First-principles data

At the DFT (PBEsol) level, W2MnPtNi2 (P4mm) (+1.6% biaxial strain in the (100) plane, other dimensions held) shows a calculated band gap of 0.00 eV.
At the rev-vdW-DF2 level, TiSe2 (P6_3mc) (under an applied pressure of 1 GPa) shows a calculated band gap of 0.00 eV. In the lab, TiSe2 (1T, normal state (1x1x1), P-3m1) at ambient pressure shows a band gap of 0.08 eV (300 K, ARPES).
At the SCAN level, V2RhPt (P4/mmm) shows a calculated band gap of 0.00 eV.
At the LDA (VWN) level, PdNi2Zn (P4/mmm) (same cell size and shape as PdNi2Al) shows a calculated band gap of 0.00 eV.
At the DFT (PBEsol) level, omega-Mo shows a calculated band gap of 0.00 eV. Measurements on Mo (Im-3m) find a band gap of 0 eV (a metal, no gap).
According to HSE06 hybrid DFT, Ti6C3N (C2) has a calculated band gap of 0.00 eV.
According to DFT-LDA, CuNi5Al2 (I4/mmm) has a calculated band gap of 0.00 eV.
According to HSE06@PBE, Hg3Bi2S2Cl8 (C2/m) (under biaxial strain of +0.8% in the (100) plane) has a calculated band gap of 3.99 eV. As measured, unstrained Hg3Bi2S2Cl8 (C2/m) has an optical gap of 3.26 eV (at an unstated temperature, by optical measurement).
According to vdW-DF-C09, Hf2VS4Se2 (Cm) has a calculated band gap of 0.00 eV.
At the PBEsol+DMFT level, FePdS2 (P-6m2) (-2% uniaxial strain along [0001]) shows a calculated band gap of 0.00 eV.
According to HSE06 hybrid DFT, Ba2PbS3 (P-3m1) (same cell size and shape as Ba2CaS3) has a calculated band gap of 2.87 eV.
According to r2SCAN meta-GGA, Ta2WB6 (R-3m) (under uniaxial strain of -1% in the [11-20] direction) has a calculated band gap of 0.00 eV.